Relaxed structures from a DFT study of Re on Sc's site in Sc2O3 (Ia-3)

They can include metastable forms and reference structures, such as a clean host or a free molecule. Learned potentials proposed many of the starting structures, and made any amorphous part.

A periodic cell (O48ReSc31, charge +4), relaxed in r2SCAN with forces of up to 0.23 eV/Å left:
80
Lattice="0 0 -9.8336 0 9.8336 0 9.8336 0 0" pbc="T T T"
Sc 2.506 2.85 -9.776
Sc 2.531 7.684 -9.832
O 8.553 8.643 -9.121
O 3.545 1.299 -8.904
O 6.32 3.63 -8.904
O 1.377 6.272 -8.885
O 9.12 1.28 -8.645
O 5.849 6.321 -8.563
O 1.188 9.119 -8.558
O 6.27 0.95 -8.459
O 0.931 3.546 -8.537
O 3.909 8.445 -8.544
O 3.629 3.985 -8.436
O 8.54 5.923 -8.447
Sc 4.934 2.48 -7.709
Sc 9.83 7.302 -7.687
Sc 2.124 4.935 -7.357
Sc 7.027 4.939 -7.363
Sc 7.682 0.004 -7.302
Sc 2.848 0.061 -7.327
Sc 0.059 2.512 -6.983
Sc 4.892 7.359 -7.031
O 1.297 0.933 -6.289
O 8.558 3.984 -6.322
O 3.617 5.867 -6.299
O 8.882 8.456 -6.274
O 6.201 8.9 -6.324
O 3.983 1.4 -6.206
O 5.865 3.537 -6.217
O 0.931 6.322 -6.205
O 8.445 1.292 -5.925
O 6.296 6.214 -5.87
O 3.511 8.561 -5.854
O 1.401 3.631 -5.849
Sc -0.001 0 -4.917
Sc 4.917 0.001 -4.92
Sc 2.478 2.127 -4.9
Sc 7.358 2.804 -4.942
Sc -0.001 4.917 -4.919
Sc 4.916 4.917 -4.92
Sc 2.473 7.028 -4.899
Sc 7.353 7.707 -4.938
O 6.321 1.273 -3.985
O 3.537 3.619 -3.969
O 8.431 6.203 -3.989
O 1.389 8.54 -3.913
O 0.95 1.378 -3.563
O 8.9 3.511 -3.634
O 3.965 6.296 -3.621
O 5.847 8.433 -3.633
O 3.63 0.933 -3.515
O 6.214 3.966 -3.54
O 1.274 5.851 -3.516
O 8.534 8.901 -3.549
Sc 9.771 7.323 -2.854
Sc 4.94 2.473 -2.808
Sc 2.803 4.892 -2.477
Sc 7.708 4.899 -2.482
Sc 2.148 9.83 -2.536
Sc 6.982 9.773 -2.512
Sc 0.002 2.532 -2.153
Sc 4.899 7.353 -2.129
O 1.29 3.91 -1.391
O 6.202 5.847 -1.404
O 3.56 8.882 -1.382
O 8.644 0.71 -1.28
O 5.922 1.388 -1.294
O 3.982 3.512 -1.276
O 8.901 6.288 -1.301
O 0.712 8.555 -1.191
O 8.454 3.56 -0.954
O 3.511 6.202 -0.936
O 6.286 8.534 -0.935
O 1.275 1.187 -0.713
Sc 7.324 6.981 -0.063
Re 9.83 0 0
Sc 7.3 2.15 -0.007
Sc 4.917 4.917 -0.002
Sc 9.831 4.917 -0.002
Sc 4.915 9.832 -0.003

A periodic cell (O48ReSc31, charge +2, atomic moments summing to 2 μB), relaxed in r2SCAN with forces of up to 0.18 eV/Å left:
80
Lattice="0 0 -9.8336 0 9.8336 0 9.8336 0 0" pbc="T T T"
Sc 7.351 2.116 -9.816
Sc 2.475 2.823 -9.804
O 8.48 8.619 -8.987
O 3.537 1.296 -8.902
O 6.319 3.626 -8.898
O 1.385 6.246 -8.896
O 8.983 1.306 -8.577
O 5.852 6.32 -8.557
O 3.918 8.444 -8.55
O 0.933 3.537 -8.543
O 1.22 9.031 -8.526
O 6.224 0.945 -8.443
O 3.624 3.98 -8.443
O 8.543 5.899 -8.443
Sc 4.924 2.473 -7.716
Sc 9.83 7.348 -7.726
Sc 2.827 0.044 -7.353
Sc 2.111 4.931 -7.373
Sc 7.025 4.931 -7.371
Sc 7.694 0.003 -7.329
Sc 0.029 2.484 -7.011
Sc 4.894 7.366 -7.033
O 1.291 0.936 -6.299
O 8.551 3.982 -6.318
O 3.619 5.859 -6.306
O 6.193 8.888 -6.318
O 3.978 1.399 -6.205
O 5.861 3.531 -6.211
O 0.929 6.324 -6.213
O 8.887 8.448 -6.243
O 8.443 1.29 -5.891
O 1.394 3.629 -5.858
O 6.3 6.21 -5.867
O 3.509 8.556 -5.86
Sc 0 -0.001 -4.918
Sc 4.917 0 -4.919
Sc 2.466 2.12 -4.906
Sc 7.368 2.808 -4.93
Sc 4.917 4.917 -4.92
Sc 9.833 4.917 -4.918
Sc 2.463 7.025 -4.91
Sc 7.364 7.713 -4.932
O 6.323 1.277 -3.978
O 3.534 3.622 -3.973
O 8.436 6.204 -3.981
O 1.391 8.541 -3.947
O 0.944 1.386 -3.595
O 8.9 3.509 -3.625
O 3.969 6.301 -3.627
O 5.852 8.434 -3.634
O 3.638 0.945 -3.522
O 6.212 3.973 -3.532
O 1.281 5.853 -3.519
O 8.54 8.897 -3.539
Sc 4.938 2.465 -2.805
Sc 9.8 7.35 -2.828
Sc 2.136 -0.001 -2.51
Sc 2.804 4.9 -2.469
Sc 7.72 4.904 -2.466
Sc 7.003 9.788 -2.486
Sc 0 2.484 -2.112
Sc 4.909 7.361 -2.122
O 1.287 3.934 -1.394
O 6.207 5.852 -1.396
O 3.606 8.887 -1.397
O 8.61 0.802 -1.313
O 5.912 1.39 -1.287
O 3.98 3.514 -1.281
O 8.899 6.296 -1.295
O 0.849 8.527 -1.261
O 1.351 1.213 -0.85
O 8.446 3.588 -0.944
O 3.512 6.205 -0.942
O 6.295 8.537 -0.937
Sc 4.915 -0.001 -0.004
Re 9.832 0.001 -0.002
Sc 4.917 4.917 -0.001
Sc 9.831 4.916 -0.002
Sc 7.355 7.008 -0.035
Sc 2.482 7.716 -0.023

A periodic cell (O48ReSc31, atomic moments summing to 2 μB), relaxed in r2SCAN with forces of up to 0.11 eV/Å left:
80
Lattice="0 0 -9.8336 0 9.8336 0 9.8336 0 0" pbc="T T T"
Sc 2.441 2.789 -9.829
O 3.523 1.285 -8.905
O 6.305 3.633 -8.893
O 1.396 6.195 -8.895
O 8.447 8.562 -8.861
O 8.858 1.384 -8.565
O 0.93 3.523 -8.551
O 5.857 6.318 -8.549
O 3.968 8.442 -8.545
O 1.271 8.858 -8.452
O 6.194 0.939 -8.44
O 3.622 3.97 -8.446
O 8.542 5.865 -8.444
Sc 4.913 2.457 -7.726
Sc 0.001 7.361 -7.719
Sc 2.788 0.008 -7.393
Sc 2.108 4.914 -7.379
Sc 7.024 4.922 -7.377
Sc 7.715 9.832 -7.364
Sc 0.005 2.443 -7.046
Sc 4.908 7.373 -7.026
O 1.283 0.931 -6.312
O 8.546 3.976 -6.319
O 3.625 5.853 -6.311
O 6.199 8.89 -6.309
O 3.969 1.39 -6.213
O 5.852 3.525 -6.209
O 0.941 6.307 -6.202
O 8.892 8.436 -6.198
O 8.442 1.29 -5.867
O 1.39 3.623 -5.866
O 6.309 6.206 -5.857
O 3.515 8.548 -5.861
Sc -0.001 -0.001 -4.919
Sc 4.916 0 -4.92
Sc 2.456 2.11 -4.921
Sc 7.373 2.808 -4.927
Sc 4.917 4.917 -4.92
Sc 9.832 4.916 -4.918
Sc 2.458 7.025 -4.914
Sc 7.375 7.723 -4.916
O 6.317 1.285 -3.978
O 3.525 3.627 -3.983
O 8.441 6.21 -3.974
O 1.391 8.543 -3.971
O 0.939 1.397 -3.641
O 8.889 3.526 -3.636
O 3.978 6.307 -3.629
O 5.861 8.444 -3.626
O 3.633 0.943 -3.529
O 6.206 3.979 -3.527
O 1.285 5.858 -3.519
O 8.547 8.903 -3.526
Sc 4.923 2.458 -2.811
Sc 9.824 7.391 -2.793
Sc 2.116 0.002 -2.475
Sc 2.806 4.908 -2.462
Sc 7.723 4.921 -2.46
Sc 7.042 9.826 -2.445
Sc 9.831 2.472 -2.12
Sc 4.92 7.376 -2.113
O 8.56 0.975 -1.387
O 1.288 3.968 -1.393
O 6.208 5.862 -1.393
O 3.637 8.893 -1.4
O 5.863 1.391 -1.292
O 3.975 3.516 -1.288
O 8.902 6.309 -1.287
O 0.975 8.448 -1.275
O 1.383 1.27 -0.977
O 8.435 3.638 -0.944
O 3.526 6.199 -0.947
O 6.309 8.548 -0.933
Sc 4.915 -0.001 -0.003
Re 9.832 -0.001 -0.002
Sc 7.361 2.118 -0.001
Sc 4.917 4.917 -0.002
Sc 9.831 4.916 -0.001
Sc 7.39 7.042 -0.01
Sc 2.471 7.716 -0.004

A periodic cell (O48ReSc31, charge -2), relaxed in r2SCAN with forces of up to 0.31 eV/Å left:
80
Lattice="0 0 -9.8336 0 9.8336 0 9.8336 0 0" pbc="T T T"
Sc 4.92 0.01 -9.829
Sc 2.503 7.706 -9.785
O 3.536 1.3 -8.882
O 6.329 3.622 -8.893
O 1.423 6.184 -8.872
O 8.386 8.525 -8.837
O 8.939 1.329 -8.621
O 0.953 3.526 -8.547
O 8.554 5.851 -8.463
O 5.862 6.313 -8.547
O 4.025 8.469 -8.511
O 1.301 8.882 -8.467
O 6.218 0.954 -8.431
O 3.647 3.984 -8.435
Sc 0.006 7.412 -7.777
Sc 4.927 2.46 -7.722
Sc 2.791 0 -7.392
Sc 2.108 4.909 -7.365
Sc 7.036 4.926 -7.397
Sc 7.749 9.831 -7.401
Sc 9.831 2.434 -7.079
Sc 4.925 7.376 -7.019
O 1.289 0.944 -6.321
O 8.545 3.973 -6.331
O 3.624 5.855 -6.302
O 6.205 8.896 -6.311
O 3.974 1.391 -6.202
O 5.856 3.529 -6.205
O 0.93 6.309 -6.216
O 8.902 8.438 -6.221
O 8.441 1.302 -5.893
O 1.382 3.615 -5.861
O 6.307 6.199 -5.862
O 3.509 8.544 -5.855
Sc 9.831 0.009 -4.927
Sc 2.447 2.091 -4.897
Sc 7.379 2.799 -4.919
Sc 4.915 4.915 -4.915
Sc 9.831 4.928 -4.915
Sc 2.418 7.03 -4.908
Sc 7.375 7.734 -4.941
Sc 4.903 9.829 -4.896
O 6.301 1.283 -3.99
O 3.517 3.628 -3.982
O 8.415 6.208 -3.985
O 1.343 8.546 -4.007
O 0.924 1.396 -3.641
O 8.894 3.527 -3.638
O 3.971 6.314 -3.63
O 5.844 8.42 -3.633
O 8.499 8.935 -3.616
O 3.609 0.924 -3.518
O 6.2 3.965 -3.53
O 1.284 5.844 -3.545
Sc 4.904 2.426 -2.812
Sc 9.756 7.461 -2.761
Sc 2.802 4.937 -2.46
Sc 7.738 4.894 -2.462
Sc 2.02 9.777 -2.353
Sc 7.056 9.793 -2.414
Sc 0.023 2.429 -2.089
Sc 4.908 7.381 -2.1
O 8.475 1.064 -1.505
O 1.309 4.008 -1.39
O 6.215 5.855 -1.416
O 3.654 8.914 -1.37
O 5.841 1.387 -1.284
O 3.996 3.53 -1.296
O 8.897 6.244 -1.309
O 1.155 8.123 -1.339
O 1.418 1.34 -0.929
O 8.454 3.634 -0.919
O 3.563 6.192 -0.929
O 6.268 8.535 -0.924
Re 9.806 9.66 -0.27
Sc 7.442 7.062 -0.054
Sc 7.418 2.078 -0.006
Sc 2.468 2.81 -0.014
Sc 0.02 4.92 -0.011
Sc 4.952 4.918 -0.005

A periodic cell (O48ReSc31, charge -1, atomic moments summing to 1 μB), relaxed in r2SCAN with forces of up to 0.19 eV/Å left:
80
Lattice="0 0 -9.8336 0 9.8336 0 9.8336 0 0" pbc="T T T"
Sc 2.498 7.696 -9.81
O 3.528 1.288 -8.898
O 6.32 3.626 -8.898
O 1.414 6.182 -8.879
O 8.408 8.532 -8.846
O 8.889 1.369 -8.586
O 0.948 3.521 -8.551
O 5.864 6.313 -8.554
O 8.556 5.857 -8.452
O 4.001 8.453 -8.528
O 1.281 8.87 -8.482
O 6.206 0.944 -8.438
O 3.637 3.972 -8.446
Sc 4.923 2.454 -7.728
Sc 0.011 7.378 -7.743
Sc 2.787 0 -7.397
Sc 7.743 0.001 -7.388
Sc 2.114 4.902 -7.37
Sc 7.032 4.922 -7.391
Sc 9.831 2.439 -7.065
Sc 4.923 7.373 -7.026
O 1.287 0.936 -6.32
O 8.546 3.975 -6.325
O 3.628 5.852 -6.309
O 6.205 8.891 -6.313
O 3.972 1.386 -6.212
O 5.855 3.524 -6.211
O 0.94 6.306 -6.21
O 8.904 8.434 -6.214
O 8.444 1.296 -5.875
O 1.387 3.617 -5.861
O 6.311 6.199 -5.863
O 3.511 8.543 -5.863
Sc 0 0.004 -4.923
Sc 2.453 2.095 -4.911
Sc 7.375 2.802 -4.925
Sc 0.001 4.923 -4.918
Sc 4.918 4.914 -4.921
Sc 2.441 7.027 -4.91
Sc 7.378 7.728 -4.935
Sc 4.909 9.827 -4.912
O 6.306 1.281 -3.989
O 3.523 3.624 -3.986
O 8.43 6.207 -3.982
O 1.365 8.545 -3.994
O 0.931 1.397 -3.638
O 8.893 3.527 -3.639
O 3.977 6.308 -3.632
O 5.857 8.429 -3.634
O 8.527 8.913 -3.575
O 3.616 0.925 -3.524
O 6.204 3.968 -3.531
O 1.287 5.85 -3.531
Sc 4.914 2.435 -2.815
Sc 9.794 7.427 -2.773
Sc 2.809 4.92 -2.466
Sc 7.73 4.909 -2.466
Sc 2.06 9.808 -2.41
Sc 7.049 9.81 -2.438
Sc 0.008 2.467 -2.115
Sc 4.918 7.38 -2.11
O 8.518 1.027 -1.464
O 1.302 3.98 -1.394
O 6.214 5.857 -1.411
O 3.654 8.903 -1.388
O 5.854 1.387 -1.291
O 3.986 3.516 -1.295
O 8.906 6.268 -1.3
O 1.1 8.269 -1.309
O 1.385 1.287 -0.931
O 8.448 3.638 -0.936
O 3.549 6.189 -0.943
O 6.293 8.54 -0.933
Re 9.784 9.727 -0.149
Sc 4.922 0.001 -0.003
Sc 7.397 2.098 -0.005
Sc 2.456 2.793 -0.008
Sc 0.012 4.914 -0.005
Sc 4.94 4.913 -0.009
Sc 7.426 7.05 -0.039

A periodic cell (O48ReSc31, charge +1, atomic moments summing to 2.9 μB), relaxed in r2SCAN:
80
Lattice="0 0 -9.8336 0 9.8336 0 9.8336 0 0" pbc="T T T"
Sc 2.467 2.816 -9.813
O 3.531 1.292 -8.902
O 6.315 3.628 -8.899
O 1.391 6.222 -8.895
O 8.478 8.578 -8.947
O 8.943 1.354 -8.581
O 5.853 6.318 -8.553
O 0.933 3.533 -8.543
O 3.955 8.441 -8.547
O 1.253 8.943 -8.483
O 6.221 0.939 -8.443
O 3.625 3.981 -8.441
O 8.542 5.878 -8.445
Sc 4.921 2.464 -7.727
Sc 0.002 7.356 -7.728
Sc 2.815 0.021 -7.369
Sc 2.109 4.923 -7.371
Sc 7.021 4.926 -7.374
Sc 7.724 9.829 -7.358
Sc 0.021 2.467 -7.02
Sc 4.907 7.372 -7.025
O 1.291 0.933 -6.304
O 8.549 3.979 -6.322
O 3.624 5.859 -6.308
O 6.205 8.896 -6.318
O 3.979 1.393 -6.211
O 5.855 3.527 -6.212
O 0.934 6.316 -6.208
O 8.892 8.439 -6.225
O 8.44 1.29 -5.881
O 1.393 3.626 -5.856
O 6.305 6.209 -5.859
O 3.513 8.55 -5.858
Sc 4.915 -0.001 -4.919
Sc 9.832 -0.001 -4.92
Sc 2.463 2.109 -4.915
Sc 7.371 2.811 -4.928
Sc 4.915 4.917 -4.919
Sc 9.832 4.916 -4.92
Sc 2.46 7.022 -4.91
Sc 7.369 7.724 -4.925
O 6.317 1.284 -3.981
O 3.525 3.624 -3.98
O 8.438 6.207 -3.982
O 1.39 8.543 -3.958
O 0.939 1.392 -3.614
O 8.897 3.517 -3.63
O 3.976 6.306 -3.627
O 5.853 8.44 -3.628
O 3.626 0.936 -3.52
O 6.207 3.974 -3.53
O 1.282 5.853 -3.517
O 8.541 8.899 -3.534
Sc 4.923 2.461 -2.814
Sc 9.811 7.365 -2.818
Sc 2.107 0.003 -2.48
Sc 2.811 4.908 -2.464
Sc 7.722 4.909 -2.467
Sc 7.017 9.812 -2.47
Sc 9.829 2.477 -2.11
Sc 4.909 7.369 -2.112
O 8.578 0.89 -1.356
O 1.289 3.955 -1.394
O 6.206 5.853 -1.397
O 3.611 8.894 -1.394
O 5.876 1.392 -1.293
O 3.978 3.514 -1.286
O 8.897 6.3 -1.295
O 0.888 8.48 -1.257
O 1.353 1.255 -0.891
O 8.439 3.611 -0.943
O 3.516 6.206 -0.939
O 6.3 8.541 -0.937
Re -0.001 0 -0.002
Sc 4.916 0 -0.002
Sc 7.354 2.108 0.001
Sc 4.915 4.916 -0.003
Sc 9.833 4.916 -0.003
Sc 7.364 7.017 -0.026
Sc 2.477 7.725 -0.006

A periodic cell (O48ReSc31, charge +3, atomic moments summing to 1 μB), relaxed in r2SCAN with forces of up to 0.15 eV/Å left:
80
Lattice="0 0 -9.8336 0 9.8336 0 9.8336 0 0" pbc="T T T"
Sc 7.32 2.133 -9.832
Sc 2.491 2.835 -9.788
O 8.537 8.63 -9.053
O 3.541 1.296 -8.903
O 6.32 3.629 -8.9
O 1.385 6.254 -8.892
O 9.052 1.295 -8.633
O 5.852 6.322 -8.56
O 6.252 0.943 -8.451
O 0.932 3.541 -8.54
O 3.917 8.444 -8.546
O 1.203 9.052 -8.541
O 3.627 3.98 -8.438
O 8.543 5.915 -8.445
Sc 4.932 2.472 -7.714
Sc 0.003 7.32 -7.702
Sc 2.119 4.933 -7.364
Sc 7.028 4.936 -7.367
Sc 2.833 0.049 -7.343
Sc 7.698 9.83 -7.322
Sc 0.047 2.494 -7.001
Sc 4.895 7.363 -7.031
O 1.294 0.933 -6.294
O 8.556 3.981 -6.323
O 3.619 5.864 -6.301
O 8.889 8.449 -6.256
O 6.202 8.896 -6.324
O 3.979 1.398 -6.207
O 5.863 3.535 -6.215
O 0.934 6.321 -6.205
O 8.444 1.289 -5.917
O 1.397 3.629 -5.855
O 6.298 6.212 -5.868
O 3.511 8.558 -5.857
Sc -0.001 0 -4.918
Sc 4.916 0 -4.92
Sc 2.47 2.121 -4.902
Sc 7.363 2.803 -4.94
Sc 4.916 4.917 -4.92
Sc 9.832 4.916 -4.919
Sc 2.468 7.029 -4.901
Sc 7.36 7.712 -4.936
O 6.321 1.275 -3.982
O 3.535 3.621 -3.971
O 8.433 6.205 -3.984
O 1.389 8.543 -3.921
O 0.942 1.386 -3.582
O 8.896 3.512 -3.633
O 3.967 6.297 -3.623
O 5.852 8.435 -3.632
O 3.63 0.936 -3.516
O 6.212 3.968 -3.537
O 1.275 5.853 -3.516
O 8.536 8.9 -3.544
Sc 4.937 2.468 -2.807
Sc 9.783 7.34 -2.839
Sc 2.132 0.005 -2.517
Sc 2.801 4.895 -2.472
Sc 7.712 4.901 -2.475
Sc 6.998 9.784 -2.495
Sc 9.827 2.513 -2.137
Sc 4.901 7.361 -2.124
O 1.288 3.919 -1.392
O 6.204 5.852 -1.401
O 3.578 8.889 -1.389
O 8.629 0.78 -1.297
O 5.914 1.389 -1.291
O 3.979 3.512 -1.278
O 8.9 6.292 -1.298
O 0.78 8.538 -1.206
O 8.447 3.579 -0.947
O 3.511 6.203 -0.94
O 6.291 8.537 -0.936
O 1.293 1.202 -0.784
Sc 7.34 6.998 -0.05
Re 9.832 -0.001 -0.002
Sc 4.917 4.917 -0.002
Sc 9.831 4.917 -0.002
Sc 2.512 7.699 -0.007
Sc 4.915 9.832 -0.003

A periodic cell (O48ReSc31, charge +4), relaxed in r2SCAN with forces of up to 0.28 eV/Å left:
80
Lattice="0 0 -9.8336 0 9.8336 0 9.8336 0 0" pbc="T T T"
O 6.31 3.646 -8.889
O 1.379 6.282 -8.863
O 8.513 8.55 -8.886
O 3.335 1.161 -8.718
O 8.886 1.393 -8.559
O 0.921 3.569 -8.563
O 5.825 6.35 -8.556
O 6.166 0.953 -8.448
O 3.623 3.914 -8.447
O 8.526 5.864 -8.429
O 3.905 8.57 -8.434
O 1.433 9.043 -8.317
Sc 4.981 2.525 -7.726
Sc 9.776 7.311 -7.685
Re 2.833 0.003 -7.376
Sc 7.724 -0.001 -7.379
Sc 2.115 4.917 -7.38
Sc 7.027 4.917 -7.378
Sc 9.774 2.524 -7.073
Sc 4.975 7.31 -7.027
O 1.432 0.795 -6.431
O 3.905 1.269 -6.315
O 8.527 3.97 -6.325
O 3.622 5.917 -6.309
O 6.165 8.88 -6.308
O 5.825 3.487 -6.197
O 0.92 6.262 -6.194
O 8.885 8.44 -6.196
O 3.332 8.677 -6.035
O 8.514 1.283 -5.871
O 1.379 3.553 -5.896
O 6.309 6.189 -5.868
Sc 5.014 0.013 -4.857
Sc 2.46 2.147 -4.858
Sc 7.393 2.795 -4.914
Sc 4.918 4.922 -4.905
Sc 9.816 4.889 -4.907
Sc 2.389 6.966 -4.883
Sc 7.386 7.691 -4.913
Sc 9.789 9.788 -4.863
O 6.327 1.271 -3.991
O 3.52 3.624 -3.985
O 8.45 6.196 -3.975
O 1.425 8.539 -3.984
O 0.964 1.39 -3.673
O 3.653 0.932 -3.567
O 8.884 3.509 -3.637
O 3.962 6.319 -3.637
O 5.856 8.447 -3.634
O 6.198 3.966 -3.536
O 1.289 5.839 -3.531
O 8.559 8.882 -3.516
Sc 4.926 2.474 -2.799
Sc -0.001 7.353 -2.786
Sc 2.139 0.001 -2.461
Sc 7.056 -0.001 -2.461
Sc 2.813 4.915 -2.46
Sc 7.709 4.917 -2.461
Sc 0 2.48 -2.137
Sc 4.924 7.358 -2.123
O 8.561 0.951 -1.405
O 1.287 3.995 -1.392
O 6.198 5.867 -1.386
O 3.652 8.901 -1.356
O 5.856 1.387 -1.287
O 3.964 3.514 -1.284
O 8.885 6.323 -1.286
O 0.965 8.443 -1.25
O 1.423 1.294 -0.938
O 8.45 3.636 -0.948
O 3.517 6.213 -0.937
O 6.325 8.562 -0.929
Sc 9.792 0.044 -0.055
Sc 2.462 7.693 -0.056
Sc 5.01 9.821 -0.063
Sc 7.387 2.141 -0.009
Sc 2.388 2.867 -0.042
Sc 4.917 4.915 -0.017
Sc 9.815 4.943 -0.014
Sc 7.394 7.036 -0.008

A periodic cell (O48ReSc31, charge +2, atomic moments summing to 1.9 μB), relaxed in r2SCAN with forces of up to 0.32 eV/Å left:
80
Lattice="0 0 -9.8336 0 9.8336 0 9.8336 0 0" pbc="T T T"
O 6.31 3.638 -8.891
O 1.385 6.239 -8.881
O 8.483 8.548 -8.895
O 3.411 1.196 -8.775
O 8.89 1.394 -8.553
O 0.929 3.543 -8.553
O 5.838 6.329 -8.552
O 3.954 8.502 -8.506
O 6.186 0.945 -8.447
O 3.627 3.937 -8.443
O 8.538 5.865 -8.434
O 1.363 8.956 -8.381
Sc 4.95 2.486 -7.711
Sc 9.809 7.344 -7.705
Sc 2.114 4.918 -7.379
Sc 7.027 4.918 -7.379
Re 2.786 9.831 -7.373
Sc 7.728 9.832 -7.377
Sc 9.807 2.489 -7.05
Sc 4.942 7.35 -7.041
O 1.363 0.883 -6.374
O 8.536 3.97 -6.32
O 3.626 5.893 -6.311
O 6.185 8.886 -6.308
O 3.954 1.336 -6.25
O 5.84 3.509 -6.201
O 0.927 6.287 -6.201
O 8.89 8.438 -6.201
O 3.409 8.64 -5.974
O 8.483 1.284 -5.861
O 1.386 3.595 -5.875
O 6.309 6.198 -5.865
Sc 4.962 0.02 -4.895
Sc 2.465 2.125 -4.887
Sc 7.385 2.804 -4.916
Sc 4.919 4.926 -4.913
Sc 9.825 4.902 -4.915
Sc 2.415 7 -4.907
Sc 7.378 7.706 -4.918
Sc 9.812 9.806 -4.889
O 6.315 1.281 -3.99
O 3.526 3.629 -3.982
O 8.447 6.202 -3.976
O 1.407 8.538 -3.976
O 0.949 1.391 -3.655
O 8.89 3.517 -3.636
O 3.964 6.321 -3.639
O 5.852 8.446 -3.635
O 3.642 0.94 -3.539
O 6.204 3.975 -3.531
O 1.292 5.85 -3.534
O 8.552 8.892 -3.524
Sc 4.924 2.467 -2.804
Sc 9.832 7.364 -2.796
Sc 2.123 0.001 -2.463
Sc 7.035 0 -2.462
Sc 2.808 4.915 -2.46
Sc 7.719 4.917 -2.46
Sc 9.832 2.47 -2.126
Sc 4.921 7.366 -2.12
O 8.551 0.943 -1.398
O 1.29 3.984 -1.389
O 6.202 5.859 -1.391
O 3.641 8.895 -1.381
O 5.852 1.388 -1.286
O 3.967 3.512 -1.283
O 8.892 6.316 -1.286
O 0.951 8.444 -1.266
O 1.407 1.294 -0.945
O 8.446 3.631 -0.946
O 3.525 6.206 -0.941
O 6.314 8.552 -0.933
Sc 9.811 0.026 -0.033
Sc 7.378 2.128 -0.003
Sc 2.415 2.836 -0.02
Sc 4.918 4.911 -0.008
Sc 9.824 4.929 -0.007
Sc 7.385 7.028 -0.006
Sc 2.466 7.708 -0.031
Sc 4.963 9.815 -0.027

A periodic cell (O48ReSc31, atomic moments summing to 1.9 μB), relaxed in r2SCAN with forces of up to 0.13 eV/Å left:
80
Lattice="0 0 -9.8336 0 9.8336 0 9.8336 0 0" pbc="T T T"
Sc 4.912 4.919 -9.828
Sc 7.377 7.029 -9.828
O 3.463 1.28 -8.937
O 6.306 3.628 -8.898
O 1.397 6.21 -8.895
O 8.459 8.551 -8.897
O 0.928 3.537 -8.551
O 6.204 0.935 -8.453
O 8.893 1.397 -8.548
O 5.849 6.316 -8.541
O 4.005 8.432 -8.545
O 1.32 8.898 -8.45
O 3.623 3.967 -8.441
O 8.541 5.864 -8.439
Sc 4.913 2.439 -7.735
Sc 0.017 7.38 -7.725
Re 2.864 0 -7.378
Sc 7.73 0 -7.378
Sc 2.109 4.917 -7.378
Sc 7.019 4.917 -7.377
Sc 0.015 2.455 -7.031
Sc 4.912 7.394 -7.019
O 1.32 0.937 -6.308
O 8.541 3.972 -6.316
O 3.622 5.867 -6.315
O 6.205 8.897 -6.302
O 4.006 1.399 -6.209
O 5.848 3.521 -6.213
O 0.927 6.298 -6.204
O 8.893 8.436 -6.206
O 8.46 1.283 -5.86
O 1.397 3.624 -5.859
O 6.307 6.206 -5.855
O 3.464 8.555 -5.819
Sc 4.927 -0.001 -4.915
Sc 2.46 2.095 -4.92
Sc 7.375 2.804 -4.928
Sc 4.911 4.916 -4.927
Sc 9.827 4.907 -4.919
Sc 2.439 7.012 -4.915
Sc 7.377 7.722 -4.917
Sc 0.009 9.821 -4.919
O 6.31 1.286 -3.982
O 3.521 3.627 -3.982
O 8.438 6.203 -3.978
O 1.382 8.535 -3.963
O 0.938 1.391 -3.636
O 8.884 3.52 -3.635
O 3.975 6.307 -3.63
O 5.852 8.441 -3.628
O 3.631 0.938 -3.528
O 6.203 3.978 -3.533
O 1.278 5.85 -3.521
O 8.543 8.895 -3.528
Sc 4.915 2.462 -2.814
Sc 9.827 7.375 -2.803
Sc 2.102 0.002 -2.462
Sc 7.029 0.001 -2.46
Sc 2.803 4.915 -2.461
Sc 7.72 4.917 -2.461
Sc 9.827 2.46 -2.119
Sc 4.914 7.372 -2.107
O 8.543 0.94 -1.393
O 1.277 3.984 -1.4
O 6.202 5.855 -1.389
O 3.629 8.897 -1.393
O 5.851 1.394 -1.291
O 3.975 3.526 -1.291
O 8.886 6.313 -1.287
O 0.939 8.444 -1.287
O 1.379 1.298 -0.958
O 8.437 3.631 -0.944
O 3.52 6.207 -0.941
O 6.309 8.548 -0.938
Sc 0.008 0.013 -0.002
Sc 4.925 0.001 -0.006
Sc 7.378 2.113 -0.003
Sc 2.438 2.821 -0.009
Sc 9.826 4.926 -0.001
Sc 2.46 7.739 -0.001
